Relaxed structures from a DFT study of Co on Al's site in Y3Al5O12 (Ia-3d)

They can include metastable forms and reference structures, such as a clean host or a free molecule. Learned potentials proposed many of the starting structures, and made any amorphous part.

A periodic cell (Al19CoO48Y12, charge +1, atomic moments summing to 2.9 μB), relaxed in r2SCAN with forces of up to 0.18 eV/Å left:
80
Lattice="6.0052 6.0052 -6.0052 6.0052 6.0052 6.0052 6.0052 -6.0052 -6.0052" pbc="T T T"
O 11.646 0.588 -10.248
Al 10.494 -0.023 -9.006
O 13.215 2.388 -8.652
O 9.389 1.215 -8.418
Al 12.009 2.997 -7.508
O 8.386 3.365 -7.228
O 7.793 -0.371 -6.619
O 6.658 -4.144 -6.376
O 11.408 1.786 -6.369
O 12.612 4.216 -6.378
Al 9.011 -1.493 -6.008
Al 6.006 0 -6.007
Y 9.006 1.49 -6.011
Al 9.014 4.486 -6.028
Y 14.995 4.475 -6.005
O 6.619 1.772 -5.633
O 10.228 -0.364 -5.401
O 7.771 5.63 -5.413
O 13.817 6.366 -5.414
O 8.417 -2.618 -4.782
O 14.407 2.626 -4.793
O 9.604 3.375 -4.795
Y 6.023 -2.947 -4.505
Al 6.012 2.966 -4.49
Y 12.011 3.006 -4.509
O 6.377 -0.606 -4.214
O 12.378 0.592 -4.206
O 11.649 5.402 -4.224
O 8.638 1.213 -3.608
O 15.383 4.781 -3.624
O 9.372 7.214 -3.625
O 4.792 2.386 -3.359
O 7.221 3.61 -3.375
O 13.23 8.396 -3.381
Al 3.004 -3.002 -3.004
Y 4.501 0.002 -3.004
Al 7.505 0 -2.994
Y 10.495 0.001 -3.043
Al 3.004 3.003 -3.004
Al 9.009 3.003 -3.004
Y 7.526 6.004 -2.965
Al 10.512 6.006 -3.014
Y 13.512 6.004 -3.005
O 4.789 -2.391 -2.629
O 10.797 2.395 -2.633
O 13.227 3.62 -2.648
O 8.645 -1.208 -2.384
O 2.635 1.226 -2.384
O 9.38 4.793 -2.4
O 6.368 0.603 -1.785
O 5.641 5.415 -1.802
O 11.64 6.612 -1.794
Y 6.008 3.001 -1.495
Al 12.006 3.04 -1.519
Y 11.995 8.953 -1.508
O 8.414 2.629 -1.214
O 3.612 3.381 -1.216
O 9.601 8.625 -1.227
O 4.202 -0.362 -0.595
O 10.248 0.375 -0.596
O 7.791 6.372 -0.607
O 11.399 4.234 -0.375
Co 0.002 0 -0.002
Al 6.006 0 -0.001
Y 3.024 1.531 -0.003
Al 9.004 1.52 0.02
Y 9.012 4.514 0.001
Al 6.007 6.005 -0.001
Al 9.008 7.5 -0.001
O 5.407 1.79 0.369
O 6.611 4.22 0.362
O 11.362 10.149 0.366
O 10.226 6.377 0.61
O 9.633 2.639 1.22
Al 6.01 3.009 1.5
O 8.629 4.79 2.409
O 4.802 3.619 2.642
Al 3.004 3.003 3.001
Al 7.526 6.028 2.997
O 6.374 5.418 4.239

A periodic cell (Al19CoO48Y12, charge +3, atomic moments summing to 2.8 μB), relaxed in r2SCAN with forces of up to 0.21 eV/Å left:
80
Lattice="6.0052 6.0052 -6.0052 6.0052 6.0052 6.0052 6.0052 -6.0052 -6.0052" pbc="T T T"
O 11.645 0.576 -10.271
Al 10.487 -0.03 -9.012
O 13.22 2.381 -8.643
O 9.397 1.217 -8.414
Al 12.007 2.994 -7.507
O 8.378 3.37 -7.234
O 7.793 -0.359 -6.618
O 6.584 -4.263 -6.368
O 11.403 1.786 -6.365
O 12.621 4.214 -6.381
Al 9.005 -1.494 -6.009
Al 6.006 0 -6.007
Y 9.003 1.503 -6.01
Al 9.007 4.488 -6.036
Y 14.971 4.478 -6.011
O 6.594 1.802 -5.641
O 10.223 -0.362 -5.4
O 7.752 5.645 -5.424
O 13.812 6.369 -5.428
O 8.395 -2.63 -4.797
O 14.395 2.622 -4.79
O 9.602 3.391 -4.791
Y 6.015 -2.95 -4.486
Al 6.036 3.006 -4.492
Y 12.012 3.005 -4.501
O 6.372 -0.605 -4.218
O 12.38 0.585 -4.203
O 11.653 5.395 -4.222
O 8.635 1.216 -3.619
O 15.373 4.778 -3.634
O 9.383 7.216 -3.623
O 4.793 2.409 -3.396
O 7.233 3.635 -3.371
O 13.228 8.391 -3.383
Y 10.486 -0.011 -3.053
Al 3.004 -3.003 -3.004
Y 4.499 -0.005 -3.003
Al 7.501 0.005 -3.002
Al 3.004 3.003 -3.004
Al 9.01 3.003 -3.004
Y 7.534 6.016 -2.955
Al 10.517 6.002 -3.007
Y 13.515 6.011 -3.006
O 4.791 -2.386 -2.628
O 10.786 2.371 -2.637
O 13.226 3.597 -2.611
O 8.635 -1.21 -2.386
O 2.645 1.228 -2.374
O 9.384 4.79 -2.39
O 6.364 0.611 -1.788
O 5.639 5.421 -1.806
O 11.645 6.611 -1.79
Y 6.008 3.002 -1.506
Al 11.982 3 -1.515
Y 12.004 8.955 -1.526
O 8.417 2.614 -1.218
O 3.624 3.384 -1.219
O 9.623 8.636 -1.212
O 4.206 -0.363 -0.581
O 10.266 0.36 -0.584
O 7.795 6.369 -0.608
O 11.425 4.204 -0.368
Co 0.002 0 -0.002
Al 6.006 0 -0.002
Y 3.047 1.527 0.003
Al 9.011 1.517 0.027
Y 9.015 4.503 0
Al 6.006 6.006 -0.002
Al 9.013 7.5 0.001
O 5.397 1.792 0.372
O 6.615 4.22 0.357
O 11.434 10.268 0.36
O 10.226 6.365 0.609
O 9.64 2.635 1.225
Al 6.011 3.011 1.499
O 8.621 4.787 2.404
O 4.798 3.626 2.633
Al 3.004 3.003 3.001
Al 7.532 6.036 3.003
O 6.375 5.43 4.263

A periodic cell (Al19CoO48Y12, atomic moments summing to 3.8 μB), relaxed in r2SCAN with forces of up to 0.15 eV/Å left:
80
Lattice="6.0052 6.0052 -6.0052 6.0052 6.0052 6.0052 6.0052 -6.0052 -6.0052" pbc="T T T"
O 11.638 0.605 -10.227
Al 10.511 0 -9.009
O 13.212 2.407 -8.641
O 9.384 1.219 -8.406
Al 12.002 3.004 -7.507
O 8.409 3.373 -7.222
O 7.805 -0.369 -6.602
O 6.606 -4.217 -6.378
O 11.403 1.79 -6.373
O 12.624 4.215 -6.386
Al 9.017 -1.501 -6.004
Al 6.021 -0.004 -5.987
Al 12.01 0.001 -6.003
Y 9.009 1.502 -6.007
Al 9.011 4.505 -6.003
Y 15.017 4.501 -6.006
O 6.619 1.79 -5.626
O 10.228 -0.367 -5.398
O 7.787 5.63 -5.408
O 13.811 6.374 -5.411
O 8.397 -2.622 -4.792
O 14.414 2.632 -4.791
O 9.611 3.375 -4.784
Y 6.005 -3.005 -4.511
Al 5.997 3.001 -4.505
Y 12.018 3 -4.503
O 6.375 -0.606 -4.212
O 12.379 0.607 -4.215
O 11.72 5.363 -4.246
O 8.641 1.211 -3.611
O 15.389 4.786 -3.607
O 9.297 7.246 -3.649
O 4.788 2.395 -3.369
O 7.208 3.598 -3.372
O 13.231 8.408 -3.377
Al 8.992 -2.986 -3
Y 4.501 0 -3.004
Al 7.51 0 -3.004
Y 10.51 0 -3.003
Al 3.005 3.001 -3.001
Al 8.993 2.986 -3.007
Y 7.489 6.005 -3.003
Co 10.509 6.005 -3.003
Y 13.532 6.005 -3.003
O 4.788 -2.396 -2.638
O 10.789 2.405 -2.635
O 13.231 3.602 -2.629
O 8.64 -1.211 -2.396
O 2.635 1.212 -2.399
O 9.297 4.764 -2.358
O 6.375 0.606 -1.795
O 5.632 5.401 -1.785
O 11.72 6.648 -1.761
Y 6.005 3.005 -1.498
Al 12.007 3.007 -1.504
Y 12.017 9.012 -1.502
O 8.397 2.622 -1.215
O 3.612 3.369 -1.212
O 9.61 8.634 -1.223
O 4.223 -0.368 -0.6
O 10.227 0.367 -0.609
O 7.787 6.381 -0.599
O 11.408 4.226 -0.374
Al 6.021 0.003 -0.02
Y 2.992 1.501 -0.005
Al 9.017 1.501 -0.003
Y 8.999 4.505 0.003
Al 9.011 7.506 -0.004
O 5.403 1.78 0.372
O 6.606 4.216 0.371
O 11.403 10.221 0.367
O 10.228 6.374 0.598
O 9.617 2.636 1.211
Al 6.002 2.998 1.502
O 8.64 4.793 2.397
O 4.784 3.6 2.633
Al 9.01 3.004 2.999
Al 7.507 6.005 3.002
O 6.374 5.399 4.213
Al 6.005 6.004 6.002

A periodic cell (Al19CoO48Y12, charge +2), relaxed in r2SCAN with forces of up to 0.26 eV/Å left:
80
Lattice="6.0052 6.0052 -6.0052 6.0052 6.0052 6.0052 6.0052 -6.0052 -6.0052" pbc="T T T"
O 11.646 0.625 -10.211
Al 10.51 0 -9.009
Al 9.009 2.993 -8.991
O 13.259 2.404 -8.633
O 9.375 1.203 -8.385
Al 12.017 3.009 -7.501
O 8.406 3.381 -7.211
O 7.757 -0.379 -6.605
O 6.608 -4.208 -6.386
O 11.426 1.766 -6.394
O 12.575 4.237 -6.329
Al 6.005 -5.988 -5.997
Al 9.002 -1.508 -6
Y 9.012 1.496 -6.028
Al 9.017 4.509 -5.993
Y 15.02 4.508 -5.984
Al 6.006 -0.046 -5.92
O 6.568 1.767 -5.683
O 10.216 -0.371 -5.412
O 7.812 5.659 -5.373
O 13.764 6.383 -5.406
O 8.445 -2.68 -4.771
O 14.412 2.624 -4.801
O 9.636 3.366 -4.79
Y 5.999 -3.023 -4.505
Y 12.043 2.901 -4.508
Al 6.012 2.997 -4.511
O 6.379 -0.636 -4.194
O 12.383 0.592 -4.226
O 11.591 5.432 -4.187
O 8.634 1.192 -3.64
O 15.38 4.802 -3.628
O 9.43 7.19 -3.577
O 4.798 2.408 -3.374
O 7.255 3.602 -3.381
O 13.207 8.376 -3.35
Al 9.008 -2.916 -2.958
Y 4.495 0 -3.003
Al 7.507 0 -3.003
Y 10.516 0 -3.003
Al 9.008 2.917 -3.05
Al 15.015 3.012 -3.021
Y 7.448 6.004 -3.003
Co 10.509 6.005 -3.004
Y 13.573 6.005 -3.003
O 13.208 3.635 -2.658
O 4.798 -2.408 -2.633
O 10.795 2.391 -2.647
O 8.634 -1.192 -2.366
O 2.63 1.223 -2.412
O 9.43 4.819 -2.433
O 6.379 0.636 -1.812
O 5.641 5.382 -1.801
O 11.59 6.578 -1.822
Y 6.001 3.025 -1.505
Al 12.002 3.016 -1.508
Y 12.043 9.109 -1.497
O 8.445 2.679 -1.235
O 3.589 3.391 -1.237
O 9.635 8.644 -1.218
O 4.22 -0.357 -0.611
O 10.217 0.371 -0.594
O 7.811 6.351 -0.634
O 11.383 4.221 -0.367
Al 6.006 0.045 -0.086
Y 2.971 1.506 -0.103
Al 9.002 1.508 -0.007
Al 6.004 5.987 -0.01
Al 9.018 7.501 -0.014
Y 8.978 4.5 0.1
O 5.378 1.785 0.364
O 6.608 4.208 0.379
O 11.426 10.245 0.388
O 10.225 6.362 0.609
O 9.593 2.615 1.236
Al 5.996 2.99 1.506
O 8.636 4.782 2.41
O 4.789 3.614 2.645
Al 7.507 6.005 3.002
O 6.378 5.413 4.224

A periodic cell (Al19CoO48Y12, charge +2, atomic moments summing to 1.9 μB), relaxed in r2SCAN with forces of up to 0.22 eV/Å left:
80
Lattice="6.0052 6.0052 -6.0052 6.0052 6.0052 6.0052 6.0052 -6.0052 -6.0052" pbc="T T T"
O 11.638 0.621 -10.213
Al 10.506 0.001 -9.008
Al 9.006 2.996 -8.99
O 13.246 2.411 -8.631
O 9.375 1.207 -8.384
Al 12.007 3.014 -7.498
O 8.402 3.38 -7.209
O 7.772 -0.383 -6.592
O 6.601 -4.206 -6.385
O 11.417 1.771 -6.39
O 12.571 4.241 -6.327
Al 9.011 -1.511 -5.994
Y 9.015 1.497 -6.018
Al 9.012 4.509 -5.991
Y 15.02 4.512 -5.985
Al 6.018 -0.046 -5.921
O 6.572 1.766 -5.678
O 10.22 -0.372 -5.401
O 7.797 5.653 -5.386
O 13.775 6.389 -5.413
O 8.44 -2.682 -4.77
O 14.406 2.626 -4.801
O 9.627 3.375 -4.781
Y 5.99 -3.022 -4.503
Y 12.03 2.91 -4.505
Al 6.001 2.993 -4.513
O 6.377 -0.637 -4.192
O 12.379 0.599 -4.222
O 11.626 5.465 -4.169
O 8.631 1.196 -3.634
O 15.381 4.8 -3.625
O 9.368 7.163 -3.584
O 4.788 2.401 -3.375
O 7.239 3.594 -3.382
O 13.208 8.385 -3.349
Al 8.998 -2.922 -2.96
Y 4.493 0.002 -3.003
Al 7.505 0.002 -3.002
Y 10.512 0.004 -3.002
Al 8.998 2.925 -3.043
Al 15.012 3.012 -3.021
Y 7.441 6 -3.001
Co 10.493 6.004 -2.992
Y 13.575 6.006 -3.005
O 13.206 3.63 -2.655
O 4.79 -2.401 -2.63
O 10.788 2.402 -2.642
O 8.631 -1.195 -2.369
O 2.625 1.222 -2.409
O 9.362 4.835 -2.422
O 6.375 0.639 -1.813
O 5.631 5.385 -1.796
O 11.64 6.56 -1.831
Y 5.992 3.025 -1.506
Al 11.998 3.019 -1.506
Y 12.034 9.098 -1.494
O 8.437 2.68 -1.232
O 3.588 3.385 -1.234
O 9.626 8.638 -1.224
O 4.222 -0.357 -0.596
O 10.219 0.373 -0.602
O 7.798 6.359 -0.62
O 11.377 4.228 -0.371
Al 6.017 0.05 -0.084
Y 2.959 1.502 -0.102
Al 12.003 0.014 0.005
Al 9.009 1.511 -0.009
Al 5.998 5.991 -0.006
Al 9.012 7.503 -0.013
Y 8.963 4.505 0.1
O 5.372 1.782 0.371
O 6.599 4.207 0.381
O 11.415 10.239 0.384
O 10.228 6.363 0.596
O 9.595 2.621 1.234
Al 5.991 2.989 1.509
O 8.633 4.785 2.408
O 4.782 3.605 2.648
Al 7.502 6.005 3.003
O 6.373 5.407 4.221

A periodic cell (Al19CoO48Y12, charge +2, atomic moments summing to 3.8 μB), relaxed in r2SCAN with forces of up to 0.22 eV/Å left:
80
Lattice="6.0052 6.0052 -6.0052 6.0052 6.0052 6.0052 6.0052 -6.0052 -6.0052" pbc="T T T"
O 11.643 0.621 -10.213
Al 10.507 0 -9.009
Al 9.013 2.992 -8.987
O 13.257 2.4 -8.633
O 9.373 1.204 -8.385
Al 12.015 3.005 -7.501
O 8.412 3.377 -7.205
O 7.778 -0.377 -6.592
O 6.609 -4.21 -6.393
O 11.417 1.77 -6.389
O 12.584 4.231 -6.337
Al 6.003 -5.989 -6
Al 9.013 -1.507 -5.999
Y 9.014 1.497 -6.02
Al 9.019 4.515 -5.994
Y 15.022 4.507 -5.993
Al 6.017 -0.045 -5.922
O 6.578 1.774 -5.675
O 10.226 -0.373 -5.402
O 7.798 5.651 -5.389
O 13.784 6.382 -5.421
O 8.437 -2.669 -4.774
O 14.417 2.628 -4.807
O 9.636 3.394 -4.767
Y 5.996 -3.026 -4.504
Y 12.043 2.902 -4.511
Al 6.009 3 -4.51
O 6.381 -0.637 -4.195
O 12.382 0.602 -4.221
O 11.625 5.521 -4.24
O 9.393 7.16 -3.675
O 8.636 1.191 -3.639
O 15.378 4.802 -3.627
O 4.798 2.409 -3.373
O 7.253 3.605 -3.381
O 13.2 8.37 -3.341
Al 8.995 -2.914 -2.97
Y 4.501 0 -3.004
Al 7.505 0 -3.004
Y 10.519 -0.001 -3.003
Al 8.996 2.914 -3.037
Al 15.018 3.014 -3.025
Y 7.449 6.005 -3.003
Co 10.502 6.005 -3.004
Y 13.567 6.005 -3.003
O 13.2 3.64 -2.665
O 4.799 -2.409 -2.633
O 10.786 2.408 -2.645
O 8.635 -1.191 -2.368
O 2.629 1.226 -2.419
O 9.393 4.851 -2.331
O 6.381 0.637 -1.812
O 5.637 5.385 -1.799
O 11.624 6.49 -1.767
Y 5.997 3.027 -1.506
Al 12.001 3.018 -1.509
Y 12.043 9.109 -1.494
O 8.436 2.668 -1.233
O 3.588 3.388 -1.238
O 9.636 8.616 -1.241
O 4.221 -0.356 -0.619
O 10.226 0.373 -0.605
O 7.798 6.36 -0.618
O 11.389 4.212 -0.355
Al 6.018 0.045 -0.085
Y 2.968 1.503 -0.099
Al 9.014 1.508 -0.008
Al 6.003 5.989 -0.007
Al 9.02 7.496 -0.013
Y 8.974 4.502 0.097
O 5.384 1.794 0.352
O 6.609 4.209 0.385
O 11.417 10.241 0.384
O 10.226 6.361 0.617
O 9.593 2.617 1.237
Al 5.997 2.986 1.507
O 8.634 4.779 2.417
O 4.781 3.596 2.643
Al 7.506 6.005 3.002
O 6.377 5.404 4.22

A periodic cell (Al19CoO48Y12, charge +4, atomic moments summing to 1.8 μB), relaxed in r2SCAN with forces of up to 0.14 eV/Å left:
80
Lattice="6.0052 6.0052 -6.0052 6.0052 6.0052 6.0052 6.0052 -6.0052 -6.0052" pbc="T T T"
O 11.651 0.634 -10.203
Al 10.511 0 -9.009
Al 9.014 2.986 -8.975
O 13.274 2.399 -8.62
O 9.369 1.195 -8.378
Al 12.021 3.01 -7.49
O 8.403 3.389 -7.203
O 7.745 -0.389 -6.606
O 6.608 -4.198 -6.396
O 11.432 1.749 -6.405
O 12.564 4.248 -6.313
Al 5.996 -5.974 -5.989
Al 9.002 -1.516 -6
Y 9.014 1.496 -6.03
Al 9.023 4.516 -5.988
Y 15.018 4.51 -5.982
Al 6.013 -0.055 -5.885
O 6.56 1.756 -5.699
O 10.214 -0.38 -5.415
O 7.823 5.674 -5.354
O 13.751 6.393 -5.406
O 8.454 -2.696 -4.762
O 14.408 2.616 -4.808
O 9.644 3.373 -4.785
Y 6.001 -3.026 -4.492
Y 12.05 2.866 -4.519
Al 6.016 2.996 -4.522
O 6.385 -0.658 -4.185
O 12.386 0.574 -4.239
O 11.542 5.444 -4.192
O 8.629 1.183 -3.66
O 15.374 4.81 -3.634
O 9.48 7.2 -3.566
O 4.801 2.409 -3.387
O 7.269 3.605 -3.392
O 13.197 8.353 -3.336
Al 9.006 2.884 -3.062
Y 4.498 0 -3.003
Al 7.507 0.001 -3.004
Y 10.513 0.001 -3.003
Al 15.02 3.018 -3.037
Y 7.445 6.004 -3.004
Co 10.507 6.006 -3.003
Y 13.574 6.006 -3.005
Al 9.005 -2.882 -2.945
O 10.794 2.386 -2.652
O 13.196 3.659 -2.671
O 4.8 -2.41 -2.62
O 2.625 1.234 -2.425
O 9.477 4.812 -2.44
O 8.629 -1.181 -2.348
O 6.384 0.658 -1.822
O 5.647 5.371 -1.81
O 11.544 6.563 -1.815
Y 6.001 3.026 -1.514
Al 11.995 3.023 -1.518
Y 12.049 9.144 -1.488
O 3.584 3.398 -1.254
O 8.455 2.696 -1.245
O 9.643 8.639 -1.221
O 7.824 6.336 -0.654
O 4.221 -0.351 -0.618
O 10.215 0.38 -0.592
O 11.373 4.225 -0.373
Al 6.013 0.055 -0.122
Y 2.966 1.514 -0.139
Al 9.001 1.515 -0.008
Al 5.995 5.974 -0.019
Al 9.022 7.495 -0.018
Y 8.97 4.49 0.136
O 5.368 1.78 0.371
O 6.608 4.199 0.389
O 11.432 10.261 0.397
O 10.226 6.356 0.615
O 9.591 2.606 1.252
Al 5.99 2.982 1.516
O 8.631 4.771 2.422
O 4.789 3.619 2.65
Al 7.507 6.005 3.001
O 6.381 5.431 4.236

A periodic cell (Al19CoO48Y12, charge -2, atomic moments summing to 2 μB), relaxed in r2SCAN with forces of up to 0.15 eV/Å left:
80
Lattice="6.0052 6.0052 -6.0052 6.0052 6.0052 6.0052 6.0052 -6.0052 -6.0052" pbc="T T T"
O 11.643 0.586 -10.23
Al 9.005 -3.004 -8.998
Al 10.51 -0.002 -9.008
O 13.199 2.428 -8.634
O 9.374 1.218 -8.418
Al 11.991 2.997 -7.514
O 8.415 3.364 -7.219
O 7.82 -0.373 -6.584
O 6.6 -4.22 -6.373
O 11.393 1.803 -6.364
O 12.656 4.206 -6.442
Al 9.03 -1.491 -6.013
Al 6.033 0.02 -5.987
Al 12.02 0.011 -6.007
Y 9.001 1.496 -6.018
Al 9.02 4.496 -5.996
Y 15.003 4.507 -5.995
Al 6.008 5.992 -6.007
Al 12.034 5.983 -6.018
O 6.654 1.801 -5.564
O 10.24 -0.361 -5.4
O 7.777 5.603 -5.438
O 13.822 6.374 -5.425
O 8.362 -2.557 -4.804
O 14.419 2.639 -4.792
O 9.595 3.354 -4.78
Y 6.017 -3.021 -4.503
Al 5.988 3.01 -4.493
Y 11.992 3.071 -4.493
O 11.787 5.278 -4.328
O 6.364 -0.598 -4.201
O 12.383 0.592 -4.217
O 9.191 7.339 -3.749
O 8.649 1.203 -3.604
O 15.383 4.781 -3.593
O 4.78 2.395 -3.362
O 7.198 3.583 -3.372
O 13.233 8.429 -3.397
Al 8.974 -2.979 -3.026
Y 4.491 -0.004 -3.002
Al 7.507 0.003 -3.002
Y 10.52 0.002 -3.005
Al 8.992 2.992 -2.981
Y 7.613 5.988 -3.009
Y 13.41 5.987 -2.997
Co 10.495 6.099 -3.039
O 4.778 -2.4 -2.643
O 10.792 2.381 -2.616
O 13.238 3.575 -2.606
O 8.648 -1.199 -2.4
O 2.634 1.213 -2.41
O 9.252 4.673 -2.272
O 6.365 0.602 -1.798
O 5.64 5.413 -1.783
O 11.798 6.734 -1.67
Y 6.015 3.01 -1.502
Al 12.001 3.012 -1.494
Y 12.006 8.948 -1.502
O 8.363 2.563 -1.204
O 3.624 3.362 -1.2
O 9.594 8.647 -1.234
O 4.225 -0.386 -0.618
O 10.235 0.358 -0.605
O 7.786 6.397 -0.579
O 11.429 4.229 -0.351
Y 9.033 4.509 -0.074
Al 9.026 1.49 0.007
Al 9.016 7.513 -0.009
Y 3.003 1.493 0.05
O 5.418 1.774 0.364
O 6.604 4.217 0.361
O 11.389 10.204 0.36
O 10.231 6.393 0.615
O 9.627 2.64 1.199
Al 6 2.999 1.493
O 8.64 4.79 2.41
O 4.782 3.608 2.618
Al 9.002 3 2.99
Al 7.508 6.003 3.001
O 6.371 5.409 4.212

A periodic cell (Al19CoO48Y12, charge -1, atomic moments summing to 2.9 μB), relaxed in r2SCAN with forces of up to 0.19 eV/Å left:
80
Lattice="6.0052 6.0052 -6.0052 6.0052 6.0052 6.0052 6.0052 -6.0052 -6.0052" pbc="T T T"
O 11.64 0.594 -10.229
Al 10.509 -0.001 -9.008
O 13.2 2.415 -8.646
O 9.38 1.222 -8.414
Al 11.996 2.999 -7.514
O 8.409 3.366 -7.221
O 7.818 -0.365 -6.594
O 6.605 -4.218 -6.371
O 11.396 1.799 -6.368
O 12.646 4.206 -6.421
Al 9.023 -1.494 -6.01
Al 6.028 0.016 -5.997
Al 12.015 0.008 -6.004
Y 9.008 1.502 -6.006
Al 9.011 4.5 -6.004
Y 15.015 4.501 -6.008
Al 6.009 5.997 -6.009
Al 12.033 5.989 -6.015
O 6.641 1.799 -5.591
O 10.234 -0.364 -5.398
O 7.785 5.618 -5.417
O 13.824 6.369 -5.418
O 8.374 -2.587 -4.802
O 14.414 2.64 -4.791
O 9.6 3.372 -4.779
Y 6.007 -3.003 -4.512
Al 5.991 3.006 -4.498
Y 12.005 3.036 -4.501
O 11.772 5.31 -4.292
O 6.367 -0.599 -4.211
O 12.381 0.6 -4.216
O 9.247 7.294 -3.699
O 8.646 1.209 -3.603
O 15.384 4.784 -3.599
O 4.781 2.395 -3.366
O 7.195 3.591 -3.367
O 13.234 8.419 -3.391
Al 8.986 -2.993 -3.02
Y 4.49 0 -3.004
Al 7.507 0 -3.004
Y 10.521 0 -3.004
Al 2.999 3 -2.995
Al 8.987 2.993 -2.987
Y 7.542 6.005 -3.004
Co 10.509 6.005 -3.003
Y 13.479 6.006 -3.002
O 4.782 -2.395 -2.641
O 10.79 2.399 -2.625
O 13.234 3.592 -2.617
O 8.645 -1.208 -2.404
O 2.634 1.213 -2.402
O 9.247 4.716 -2.308
O 6.368 0.599 -1.795
O 5.635 5.411 -1.783
O 11.772 6.701 -1.715
Y 6.006 3.003 -1.498
Al 12.008 3.005 -1.498
Y 12.005 8.974 -1.504
O 8.374 2.587 -1.205
O 3.619 3.364 -1.205
O 9.599 8.637 -1.229
O 4.224 -0.378 -0.605
O 10.234 0.363 -0.609
O 7.785 6.392 -0.59
O 11.418 4.231 -0.372
Y 3.007 1.499 0.034
Al 9.024 1.494 0.003
Y 9.015 4.508 -0.036
Al 9.011 7.511 -0.003
O 5.413 1.774 0.369
O 6.606 4.217 0.363
O 11.396 10.212 0.361
O 10.229 6.384 0.603
O 9.624 2.641 1.203
Al 6.003 3.001 1.496
O 8.639 4.792 2.401
O 4.785 3.607 2.624
Al 9.005 3.005 2.993
Al 7.508 6.005 3.002
O 6.375 5.404 4.214

A periodic cell (Al19CoO48Y12, charge +1, atomic moments summing to 4.7 μB), relaxed in r2SCAN with forces of up to 0.11 eV/Å left:
80
Lattice="6.0052 6.0052 -6.0052 6.0052 6.0052 6.0052 6.0052 -6.0052 -6.0052" pbc="T T T"
O 11.647 0.613 -10.215
Al 10.51 0 -9.009
Al 9.009 2.996 -8.997
O 13.24 2.4 -8.639
O 9.372 1.206 -8.395
Al 12.013 3.002 -7.509
O 8.406 3.382 -7.214
O 7.778 -0.371 -6.608
O 6.606 -4.211 -6.386
O 11.416 1.774 -6.389
O 12.606 4.221 -6.37
Al 6.004 -5.994 -6
Al 9.007 -1.501 -6.008
Y 9.011 1.503 -6.013
Al 9.016 4.51 -5.995
Y 15.015 4.502 -5.999
Al 6.013 -0.017 -5.95
O 6.601 1.784 -5.643
O 10.222 -0.369 -5.408
O 7.803 5.651 -5.389
O 13.783 6.376 -5.404
O 8.414 -2.64 -4.789
O 14.411 2.623 -4.798
O 9.621 3.372 -4.784
Y 6.004 -3.012 -4.505
Y 12.026 2.948 -4.516
Al 6.008 3.004 -4.503
O 6.378 -0.621 -4.204
O 12.383 0.599 -4.223
O 11.637 5.397 -4.243
O 8.636 1.202 -3.623
O 15.377 4.799 -3.617
O 9.38 7.244 -3.612
O 4.791 2.404 -3.373
O 7.235 3.604 -3.373
O 13.217 8.39 -3.358
Al 9.002 -2.949 -2.988
Y 4.504 0 -3.003
Al 7.507 0 -3.003
Y 10.511 0 -3.004
Al 9.002 2.949 -3.019
Al 15.015 3.009 -3.016
Y 7.49 6.006 -3.004
Co 10.509 6.005 -3.004
Y 13.53 6.005 -3.004
O 4.791 -2.404 -2.634
O 10.795 2.393 -2.641
O 13.217 3.621 -2.649
O 8.637 -1.202 -2.384
O 2.631 1.22 -2.404
O 9.38 4.766 -2.394
O 6.378 0.621 -1.803
O 5.642 5.392 -1.797
O 11.637 6.613 -1.764
Y 6.004 3.012 -1.501
Al 12.004 3.014 -1.509
Y 12.026 9.062 -1.492
O 8.414 2.64 -1.218
O 3.599 3.384 -1.231
O 9.621 8.638 -1.222
O 4.22 -0.363 -0.61
O 10.222 0.37 -0.599
O 7.803 6.359 -0.619
O 11.397 4.224 -0.37
Al 6.013 0.016 -0.057
Y 2.988 1.511 -0.056
Al 9.007 1.5 0.001
Al 6.004 5.994 -0.007
Al 9.015 7.5 -0.012
Y 8.992 4.494 0.054
O 5.392 1.781 0.369
O 6.606 4.211 0.379
O 11.415 10.236 0.381
O 10.225 6.369 0.609
O 9.605 2.621 1.229
Al 5.999 2.991 1.507
O 8.636 4.785 2.403
O 4.79 3.612 2.639
Al 7.507 6.005 3.002
O 6.378 5.406 4.222
